Computed values

Task: estimate the GFN1-xTB (tight binding) result for Ge5Sn (P-62m, no. 189) (remark: without LO-TO splitting).
Answer: highest zone-center phonon frequency 238 cm-1

Task: estimate the SevenNet-0 (machine-learned potential) result for Ruddlesden-Popper Sr2SnO4 (I4/mmm) (remark: without LO-TO splitting).
Answer: highest zone-center phonon frequency 641 cm-1

Q: What does DFT (PBEsol) give for Pb2TiSnO6 (P4/mmm, no. 123) (remark: without LO-TO splitting)?
A: The highest zone-center phonon frequency is 742 cm-1.

Q: What does BLYP+D3(BJ) give for NaNO2 (Imm2) (remark: without LO-TO splitting)?
A: The highest zone-center phonon frequency is 1264 cm-1.
Experiment gives it a highest zone-centre phonon of 1327 cm⁻¹ (powder, Raman).

Q: What does DFT (PBE) give for β-NiAl (-2% axial strain in the [111] direction) (remark: without LO-TO splitting)?
A: The highest zone-center phonon frequency is 325 cm-1.

Q: What does PET-OMat-S (machine-learned potential) give for fluorite-type CoSi2 (Fm-3m, no. 225) (remark: without LO-TO splitting)?
A: The highest zone-center phonon frequency is 342 cm-1.

Q: What does Stillinger-Weber (force field) give for Cd2Hg2S3Se (P3m1, no. 156) (+1% equibiaxial strain in (10-10)) (remark: without LO-TO splitting)?
A: The highest zone-center phonon frequency is 365 cm-1.

Q: What does DFT (PBE) give for Al2O3 (Pnnm) (at 8 GPa) (remark: without LO-TO splitting)?
A: The highest zone-center phonon frequency is 1179 cm-1.
Experimentally, Al2O3 (corundum, R-3c) at ambient pressure has a highest zone-centre phonon of 751 cm⁻¹ (ceramic, Raman backscattering).

Task: estimate the SevenNet-l3i5 (machine-learned potential) result for Mg3CdZn2O6 (P3m1, no. 156) (remark: without LO-TO splitting).
Answer: highest zone-center phonon frequency 587 cm-1

Q: What does DFT (PBEsol) give for rock-salt InN (constrained to the ZrN lattice) (remark: without LO-TO splitting)?
A: The highest zone-center phonon frequency is 339 cm-1.
In experiments on InN (F-43m), the highest zone-centre phonon is 457 cm⁻¹ (film, Raman scattering).

Task: estimate the DFT (PBE) result for BeHgS2 (P4/mmm, no. 123) (remark: without LO-TO splitting).
Answer: highest zone-center phonon frequency 335 cm-1

Q: What does DFT (PBEsol) give for HgZn3S3Te (Cm, no. 8) (remark: without LO-TO splitting)?
A: The highest zone-center phonon frequency is 297 cm-1.

Q: What does PET-MAD-S 1.6 (machine-learned potential) give for SnGe9Si6 (P3m1, no. 156) (remark: without LO-TO splitting)?
A: The highest zone-center phonon frequency is 471 cm-1.

Task: estimate the PBE+D3(BJ) result for WMoS3Se (P3m1, no. 156) ((0001) plane strained biaxially by +3%, remaining dimensions unchanged) (remark: without LO-TO splitting).
Answer: highest zone-center phonon frequency 429 cm-1

Q: What does rigid-ion Morse (force field) give for GeSnO4 (Cmmm) (remark: without LO-TO splitting)?
A: The highest zone-center phonon frequency is 917 cm-1.

Q: What does PET-OMat-S+D3(BJ) (machine-learned potential) give for PbCd3Se4 (Cm) (remark: without LO-TO splitting)?
A: The highest zone-center phonon frequency is 194 cm-1.